Calculated properties

[DFT-PBEsol] In12Ni3CuNb8 (R-3m, no. 166): average volume per atom = 18 Å^3/atom
[CHGNet 0.3.0 (machine-learned potential)] AlZnCoBa (R3m, no. 160), (11-20) plane strained biaxially by +4.5%: average volume per atom = 24 Å^3/atom
[rev-vdW-DF2] Sc2CI2 (P-3m1, no. 164), (0001) plane strained biaxially by -0.5%: average volume per atom = 23 Å^3/atom
[PBEsol+SOC] Co6USc3Ge2 (P3m1, no. 156), (0001) plane strained biaxially by +3%: average volume per atom = 14 Å^3/atom
[MACE-MPA-0 (machine-learned potential)] NbSi2C3 (P3m1, no. 156), under 6 GPa pressure: average volume per atom = 11 Å^3/atom
[HSEsol] AlNiGe (F-43m, no. 216): average volume per atom = 14 Å^3/atom
[vdW-DF-cx] TaZrC2 (P-3m1, no. 164): average volume per atom = 12 Å^3/atom
[r2SCAN+rVV10] PtHf2Zr2Se10 (P3m1, no. 156): average volume per atom = 25 Å^3/atom
[DFT-PBEsol] Ge2C3 (R3m, no. 160), under 2 GPa pressure: average volume per atom = 11 Å^3/atom
[MACE-MPA-0 (machine-learned potential)] PdCs2O2 (Immm, no. 71): average volume per atom = 22 Å^3/atom
[vdW-DF3-opt2] CBr2Se4 (Pna21, no. 33) (remark: doubtful: it relaxed to a cell whose proportions differ from the given one's by over 8%): average volume per atom = 26 Å^3/atom [expt.: volume 26.82 Å³/atom (diffraction)]
[DFT-PBEsol] Al4PtRu3 (R-3m, no. 166), (0001) plane strained biaxially by -0.75%: average volume per atom = 13 Å^3/atom
[DFT-PBEsol] rhombohedral NiMnLa2O6: average volume per atom = 11 Å^3/atom
[DFT-HSE06] Al8Cu (I4/mmm, no. 139), (001) plane strained biaxially by +2%: average volume per atom = 16 Å^3/atom
[r2SCAN+D3(BJ)] Ge2H2Cl4 (P21/c, no. 14): average volume per atom = 23 Å^3/atom
[SevenNet-l3i5+D3(BJ) (machine-learned potential)] ThK4Se4 (C2/m, no. 12): average volume per atom = 35 Å^3/atom
[PET-OMAD-S (machine-learned potential)] In3AsSb2 (P-3m1, no. 164), under uniaxial strain of -0.8% in the [0001] direction: average volume per atom = 26 Å^3/atom
[DFT-r2SCAN] Pt3CoFe2 (P2/m, no. 10): average volume per atom = 14 Å^3/atom
[PET-OMat-S (machine-learned potential)] FeMnNb (Imma, no. 74), under uniaxial strain of -1% in the [100] direction: average volume per atom = 13 Å^3/atom
[DFT-PBEsol] NiPd3Fe4 (I4/mmm, no. 139), (001) plane strained biaxially by -0.8%: average volume per atom = 13 Å^3/atom
[DFT (LDA)] CsGeO6Br (P312, no. 149): average volume per atom = 15 Å^3/atom
[PET-OMat-S (machine-learned potential)] Mg2RhAu3Zn10 (Cm): average volume per atom = 16 Å^3/atom
[DFT-r2SCAN] NiPd3Ge4 (Pm, no. 6): average volume per atom = 15 Å^3/atom
[r2SCAN+D3(BJ)] C4H5BrClN3 (P-1, no. 2), under 0.5 GPa pressure: average volume per atom = 11 Å^3/atom [expt.: C4H5BrClN3 (P-1) at ambient pressure: volume 11.97 Å³/atom (158 K, diffraction)]
[DFT-HSE06] Al3Co (P63/mmc, no. 194), under uniaxial strain of +1.5% in the [0001] direction: average volume per atom = 14 Å^3/atom
[DFT-PBEsol] Ti2CoS4 (C2/m, no. 12), under 2 GPa pressure: average volume per atom = 15 Å^3/atom
[PET-OMat-S (machine-learned potential)] Co5AlCu (I4mm): average volume per atom = 11 Å^3/atom
[SevenNet-0 (machine-learned potential)] Ag4Cd2SiGeS8 (Pm): average volume per atom = 23 Å^3/atom
[PET-MAD-S 1.6 (machine-learned potential)] AgAu4SbSn2 (Pmm2) (remark: doubtful: it relaxed to a cell whose proportions differ from the given one's by over 8%): average volume per atom = 22 Å^3/atom
[PET-MAD-S 1.6 (machine-learned potential)] Sn2NiCoIn2 (R3m, no. 160), (11-20) plane strained biaxially by +0.8%: average volume per atom = 20 Å^3/atom
[DFT (LDA)] hydrogen bromide (I4mm, no. 107): average volume per atom = 20 Å^3/atom [expt.: HBr (Cmc21): volume 23.36 Å³/atom (diffraction)]
[BEEF-vdW] B1 yttrium mononitride, (111) plane strained biaxially by -1%: average volume per atom = 15 Å^3/atom [expt.: unstrained YN (Fm-3m): volume 14.65 Å³/atom (diffraction)]